Simulation summary

Sr3PdAl3Ge2 in No. 189 by DFT-HSE06 → theoretical E_g 0.00 eV
Bi2S2Se in Immm by MS2 → theoretical E_g 0.85 eV
Na3VS2Se2 in Cmm2 by DFT-HSE06 → theoretical E_g 2.76 eV
KLi2P in No. 166 by GW (G₀W₀@HSE06) → theoretical E_g 1.96 eV
SnSi5 in No. 156 by DFT-HSE06 → theoretical E_g 0.59 eV
Mg2Cd2Hg2TeS5 in C2 by DFT-PBEsol → theoretical E_g 0.70 eV
TaVB4 in No. 191 by r2SCAN+SOC → theoretical E_g 0.00 eV
BeO in P42/mnm, +1% uniaxial strain along [110] by DFT-r2SCAN → theoretical E_g 8.01 eV; vs measured: unstrained BeO (P63mc): band gap 10.6 eV
wolframite-type MgMoO4 in P2/c by LAK → theoretical E_g 2.98 eV; vs measured: MgMoO4 (C2/m): optical gap 4.97 eV (the energy at which the edge's Urbach tails converge, from 100 to 500 K, by optical absorption, on a single crystal)
Sc2InGaS6 in No. 6 by HSE06+D3 → theoretical E_g 2.84 eV
AlB4N5 in No. 160 by DFT-HSE06 → theoretical E_g 4.21 eV
Ga8TeSe7 in No. 156, uniaxial [11-20] strain of +0.75% by B3LYP+SOC → theoretical E_g 1.39 eV
TaNi4Cu in No. 216 by DFT-PBEsol → theoretical E_g 0.00 eV
AgZn2Ga in No. 160 by DFT-HSE06 → theoretical E_g 0.00 eV
NbNi2In in Fm-3m by DFT-HSE06 → theoretical E_g 0.00 eV
InGa3P2Sb2 in No. 156 by DFT-HSE06 → theoretical E_g 0.00 eV